Calculated properties

Crystal, Symmetry, Method, C44 [GPa], Isotropic Poisson ratio (VRH), Polycrystalline longitudinal elastic wave velocity v_l [km/s], Transverse sound velocity v_t of the polycrystalline aggregate [km/s], Debye temperature (elastic) [K], experiment
Hg2Mg3S4Se, "I-4m2, #119", PET-OMat-S (machine-learned potential), 24.45, 0.347, 4.053, 1.962, 223.7, -
Co2WSi3, P-4m2, GGA-PBEsol, 97.10, 0.286, 6.702, 3.671, 513.9, -
rock-salt columbium carbide, -, GGA-PBEsol, 170.2, 0.229, 8.751, 5.189, 768.9, "C44 150 GPa (rock salt, single crystal), Poisson's ratio 0.22 (experiment of Brown et al. 1966), Debye temperature 740 K (NaCl type, from elastic constants)"
WV4C4P, "R-3m, #166", PET-MAD-S 1.6 (machine-learned potential), 158.0, 0.265, 7.630, 4.312, 659.2, -